First-principles data

Q: What does MACE-MPA-0 (machine-learned potential) give for LaYSc₂O₆ (lanthanum yttrium scandium oxide) (No. 155) (remark: without LO-TO splitting)?
A: The highest phonon wavenumber at q = 0 (without LO–TO splitting) is 664 cm^-1.

When InP (F-43m) is measured, the highest zone-centre phonon is 302 cm⁻¹ (zinc blende, confocal micro-Raman).
Q: What does PBE+D3(BJ) give for cubic indium phosphide (No. 216) (remark: without LO-TO splitting)?
A: The highest phonon wavenumber at q = 0 (without LO–TO splitting) is 299 cm^-1.

Experiment gives Si3N4 (P63/m) at ambient pressure a highest zone-centre phonon of 1047 cm⁻¹ (Raman).
Q: What does non-SCC DFTB (tight binding) give for β-silicon nitride (No. 176) (external pressure of 8 GPa) (remark: without LO-TO splitting)?
A: The highest phonon wavenumber at q = 0 (without LO–TO splitting) is 1217 cm^-1.

Q: What does r2SCAN give for PtS (P42/mmc) (+5.4% shear strain between [110] and [001]) (remark: without LO-TO splitting)?
A: The highest phonon wavenumber at q = 0 (without LO–TO splitting) is 470 cm^-1.

Q: What does PBE give for Sc₂LaAlO₆ (scandium lanthanum aluminum oxide) (No. 146) (remark: without LO-TO splitting)?
A: The highest phonon wavenumber at q = 0 (without LO–TO splitting) is 659 cm^-1.

Q: What does LAK give for a free-standing 2D crystal of molybdenum ditelluride (MoTe₂) (remark: without LO-TO splitting)?
A: The highest phonon wavenumber at q = 0 (without LO–TO splitting) is 283 cm^-1.

Q: What does PBE give for LiF2H (R-3m) (+2% biaxial strain in the (0001) plane, other dimensions held) (remark: without LO-TO splitting)?
A: The highest phonon wavenumber at q = 0 (without LO–TO splitting) is 1592 cm^-1.

Q: What does PET-OMAD-S (machine-learned potential) give for fluorite-type scandium dihydride ((001) plane strained biaxially by +2%) (remark: without LO-TO splitting)?
A: The highest phonon wavenumber at q = 0 (without LO–TO splitting) is 1168 cm^-1.